Simulation summary

| formula | symmetry | case | functional | ΔE_f [eV per atom] | measured |
|---|---|---|---|---|---|
| Cd₁₅Be₈ZrO₂₄ | P1 | - | r²SCAN | -1.84 | - |
| TaPd₆Pt | I4/mmm | - | r²SCAN | -0.37 | - |
| Ga₂BiAs | I4̄2d | - | HSE06+D3 | -0.17 | - |
| AgSbTe | C2/m | - | r²SCAN | -0.04 | - |
| In₂Te₂Se | Cc | - | r²SCAN+rVV10 | -0.49 | - |
| CaSnTeO₆ | P312 | - | HSE06 | -1.79 | - |
| Sr₄SiAs₄ | P4̄3n | - | r²SCAN+rVV10 | -1.24 | - |
| MgBiSb | I4/mmm | spin-unpolarized | r²SCAN+rVV10 | 0.15 | - |
| La2IrPd3Ge4 | P4mm | - | r²SCAN | -0.88 | - |
| ordered Rb₁.₅Na₀.₅MoO₄ | P3̄m1 | - | r²SCAN | -2.27 | - |
| hexagonal lanthanum oxysulfide | P3̄m1 | - | HSE06 | -3.33 | formation enthalpy = -3.573 eV/atom (powder, average of compiled experimental values) |
| Ag₈GaAl₂ | C2/m | - | r²SCAN | -0.02 | - |
| β-tantalum oxynitride | P2₁/c | - | r²SCAN | -2.18 | - |
| Co2Ni3 | I4/mmm | - | r²SCAN | -0.01 | - |
| CuInSiTe₄ | I4̄ | - | HSE06+D3 | -0.22 | - |
| ZrCl₂ (zirconium dichloride) | P6₃/mmc | - | r²SCAN+rVV10 | -2.04 | ZrCl2 (phase not stated): formation enthalpy = -502 kJ/mol (298.15 K) |
| CoAl₂₄B₇N₃₂ | P1 | - | r²SCAN | -1.31 | - |
| Th₄Si₃S | Cmmm | - | r²SCAN | -1.09 | - |
| Hf₃SnO₈ | P1 | - | HSEsol | -3.21 | - |
| Ta₄MoAs₄ | I4/m | - | r²SCAN | -0.58 | - |
| NbMo2O6 | P42nm | - | r²SCAN+U+rVV10 | -2.40 | - |
| CeCoGa | C2/m | - | r²SCAN | -0.52 | - |
| TaNb6Ga | Pm-3 | - | r²SCAN | -0.15 | - |
| Al₇₂O₇₁N₂₄S | Cm | - | r²SCAN | -2.75 | - |